As measured, WO2 (P21/c) has a formation enthalpy of -589.6 kJ/mol, or -2.037 eV/atom (298 K, Kubaschewski thermochemical tables). We ran LDA on rutile WO2 (P42/mnm) (remark: doubtful: it includes the strain energy of another functional's geometry) and found that its formation energy is -2.3 eV atom⁻¹.